First-principles data

MgHgS2 (space group R3m) (pressurized to 1 GPa) was studied in DFT-PBEsol (remark: without LO-TO splitting), where its highest zone-center phonon frequency equals 340 cm⁻¹. PtNi2Pb (space group I-4m2) (lattice fixed to that of PtNi2Ga) was studied in DFT-PBEsol (remark: without LO-TO splitting), where its highest zone-center phonon frequency equals 284 cm⁻¹. Li3TaSe2Te2 (space group Cmm2) was studied in r2SCAN+D3(BJ) (remark: without LO-TO splitting), where its highest zone-center phonon frequency equals 409 cm⁻¹. ScAu2Si2 (space group I4/mmm) was studied in optPBE-vdW (remark: without LO-TO splitting), where its highest zone-center phonon frequency equals 511 cm⁻¹. Within r2SCAN+D3(BJ), Zr3S2Se4 (space group P-3m1) (lattice fixed to that of Pt3S2Se4) (remark: without LO-TO splitting) is found to have a highest zone-center phonon frequency of 350 cm⁻¹. MnPd2Pt (space group P4/mmm) was studied in DFT-r2SCAN (remark: without LO-TO splitting), where its highest zone-center phonon frequency equals 218 cm⁻¹. Within GFN1-xTB (tight binding), rhombohedral graphite (C) (space group R-3m) (+1% uniaxial strain parallel to [11-20]) (remark: without LO-TO splitting) is found to have a highest zone-center phonon frequency of 1485 cm⁻¹. Measurements on unstrained C (diamond, Fd-3m) find a highest zone-centre phonon of 1331 cm⁻¹ (Raman). Within DFT-PBEsol, Na2SrPbBr6 (space group R3) (remark: without LO-TO splitting) is found to have a highest zone-center phonon frequency of 153 cm⁻¹. Mo3Cu (space group P2/m) was studied in EAM (force field) (remark: without LO-TO splitting), where its highest zone-center phonon frequency equals 271 cm⁻¹. Li2Ga (space group Cmcm) (+2% [010] uniaxial strain, lateral dimensions fixed) was studied in DFT-HSE06 (remark: without LO-TO splitting), where its highest zone-center phonon frequency equals 404 cm⁻¹. CaGa2SiN4 (space group I-42m) was studied in PET-MAD-S 1.6 (machine-learned potential) (remark: without LO-TO splitting), where its highest zone-center phonon frequency equals 818 cm⁻¹. MgZn2S2Se (space group I-4m2) was studied in DFT-PBEsol (remark: without LO-TO splitting), where its highest zone-center phonon frequency equals 363 cm⁻¹. Cd2Hg2Se3Te (space group R3m) was studied in PET-OMAD-S (machine-learned potential) (remark: without LO-TO splitting), where its highest zone-center phonon frequency equals 187 cm⁻¹. Cs4Sr4AsPBi2 (space group I4mm) was studied in MACE-MPA-0+D3(BJ) (machine-learned potential) (remark: without LO-TO splitting), where its highest zone-center phonon frequency equals 184 cm⁻¹. Within DFT-r2SCAN, MgSiO3 (space group R3c) (remark: without LO-TO splitting) is found to have a highest zone-center phonon frequency of 859 cm⁻¹. Experiment gives MgSiO3 (R-3) a highest zone-centre phonon of 802 cm⁻¹ (powder, 293 K, Raman spectroscopy). Rb2TeSOF4 (space group Cm) was studied in DFT-r2SCAN (remark: without LO-TO splitting), where its highest zone-center phonon frequency equals 812 cm⁻¹. Within DFT-PBEsol, AgSc2AsSe2 (space group I-4m2) (+3% [100] uniaxial strain, lateral dimensions fixed) (remark: without LO-TO splitting) is found to have a highest zone-center phonon frequency of 257 cm⁻¹. MgNi2B2 (space group I4/mmm) was studied in MACE-MPA-0 (machine-learned potential) (remark: without LO-TO splitting), where its highest zone-center phonon frequency equals 586 cm⁻¹. BeZn3STe3 (space group R3m) was studied in DFT-PBEsol (remark: without LO-TO splitting), where its highest zone-center phonon frequency equals 443 cm⁻¹. Rb4HClBr2 (space group P2/m) was studied in DFT-r2SCAN (remark: without LO-TO splitting), where its highest zone-center phonon frequency equals 461 cm⁻¹. Within DFT-r2SCAN, MoNi2Zn (space group P4/mmm) (remark: without LO-TO splitting) is found to have a highest zone-center phonon frequency of 268 cm⁻¹. CaGaAlSe2S2 (space group P21) (+0.8% isotropic strain within the (010) plane) was studied in DFT-r2SCAN (remark: without LO-TO splitting), where its highest zone-center phonon frequency equals 444 cm⁻¹. Within PET-OMat-S (machine-learned potential), Ag2InGaSe4 (space group I-42m) (remark: without LO-TO splitting) is found to have a highest zone-center phonon frequency of 230 cm⁻¹. RuCd2 (space group P4/mmm) was studied in DFT-PBEsol (remark: without LO-TO splitting), where its highest zone-center phonon frequency equals 233 cm⁻¹.